DFT results

According to DFT (PBE), HfNb2CN2 [P3m1] has a theoretical band gap Eg of 0.0 eV.
According to SCAN, AlCo2Ti [P4/mmm] (-1.6% uniaxial strain along [001]) has a theoretical band gap Eg of 0.0 eV.
At the B3LYP level, ordered Mg0.375Cd0.5Hg0.125Se [Pm] (-2% biaxial strain in the (010) plane) shows a theoretical band gap Eg of 2.3 eV.
At the MS2 level, Si7C [P-43m] (-4.5% biaxial strain in the (001) plane) shows a theoretical band gap Eg of 0.0 eV.
At the DFT-LDA level, Pb3ZnS2Se2 [I4/mmm] shows a theoretical band gap Eg of 0.2 eV.
According to DFT-LDA, LiInSe [P4/mmm] has a theoretical band gap Eg of 0.0 eV.
According to r2SCAN meta-GGA, SnPbO3 [R32] has a theoretical band gap Eg of 1.8 eV. Experimentally, SnPbO3 (Fd-3m) has a band gap of 2.8 eV (powder, UV-vis diffuse reflectance).
According to DFT (PBE), MoTiN [Fdd2] has a theoretical band gap Eg of 0.0 eV.
According to MS2, CdSnZnO3 [P4mm] has a theoretical band gap Eg of 0.0 eV.
At the PBE0@PBE level, SnHfS2Se2 [P3m1] (at 1 GPa) shows a theoretical band gap Eg of 2.0 eV.
At the DFT-LDA level, Cs2ZnSeSO6 [R-3m] (+0.5% biaxial strain in the (0001) plane) shows a theoretical band gap Eg of 3.7 eV.
According to HSE06 hybrid DFT, sphalerite-type CdSe has a theoretical band gap Eg of 1.1 eV. As measured, CdSe (F-43m) has a band gap of 1.7 eV (sphalerite, 300 K, direct).
At the DFT-LDA level, ordered Si0.5Ge0.5 [Pmma] (+3% biaxial strain in the (010) plane, other dimensions held) shows a theoretical band gap Eg of 0.0 eV. In experiments on Si0.5Ge0.5 (alloy, amorphous), the optical gap is 1.45 eV (film, hydrogenated a-Si,Ge:H, about 50 at.% Ge, glow discharge, Tauc plot).
At the revTPSS level, Sn2Fe3Cr3 [P-6m2] (+2% uniaxial strain along [0001]) shows a theoretical band gap Eg of 0.0 eV.
At the B3LYP level, CaZnC2O6 [R-3] shows a theoretical band gap Eg of 6.4 eV.
At the DFT (PBE) level, YSc2InN4 [I4/mmm] (-2.4% uniaxial strain along [110], other dimensions held) shows a theoretical band gap Eg of 0.6 eV.
According to HSE06@PBE, ordered ZnS0.5Se0.5 [P3m1] (+3% biaxial strain in the (0001) plane, other dimensions held) has a theoretical band gap Eg of 2.4 eV.
At the DFT (PBEsol) level, ordered Cd0.5Zn0.5S [R3m] shows a theoretical band gap Eg of 1.3 eV.
At the DFT (PBEsol) level, Sn3Ag11NiSb [Pm] shows a theoretical band gap Eg of 0.0 eV.
At the DFT (PBEsol) level, ordered Sn0.25Ge0.75S0.25Se0.75 [Pmm2] (at 8 GPa) shows a theoretical band gap Eg of 0.0 eV.
At the HSE06@PBE level, HfLi2O3 [C2/c] shows a theoretical band gap Eg of 6.2 eV.
At the HSE06@PBE level, Ga2S2Te [I41md] (+0.8% biaxial strain in the (001) plane) shows a theoretical band gap Eg of 2.9 eV.
At the LAK level, ordered Si0.75Ge0.25O2 [Cmmm] shows a theoretical band gap Eg of 5.1 eV.
According to r2SCAN+D3(BJ)+SOC, Ta2HfSi3C6 [P3m1] has a theoretical band gap Eg of 0.0 eV.
At the HSE06@PBE level, ordered Ga0.75Al0.25As [Pmm2] (+3% uniaxial strain along [100], other dimensions held) shows a theoretical band gap Eg of 1.2 eV. When Ga0.75Al0.25As (alloy, F-43m) is measured, the band gap is 1.81 eV (film, 300 K, direct, reflectivity).
According to PBEsol+D3, Bi3SbTe6 [Pm] has a theoretical band gap Eg of 0.2 eV.
According to DFT (PBE), Ti2SrB2O7 [R32] has a theoretical band gap Eg of 0.2 eV.
At the DFT (PBEsol) level, WMoN2 [Cc] (-1% biaxial strain in the (001) plane) shows a theoretical band gap Eg of 0.0 eV.
According to DFT-LDA, WMo3Se8 [Pmm2] has a theoretical band gap Eg of 0.8 eV.
At the DFT-LDA level, SnBrCl [P4/nmm] shows a theoretical band gap Eg of 2.1 eV.
According to DFT-LDA, ordered NaCl0.8Br0.2 [R-3m] (+2.4% biaxial strain in the (0001) plane) has a theoretical band gap Eg of 4.1 eV.
At the SCAN level, Mg3As2 [Pn-3m] shows a theoretical band gap Eg of 1.2 eV. Experimentally, Mg3As2 (cubic, Ia-3) has a band gap of 2.6 eV.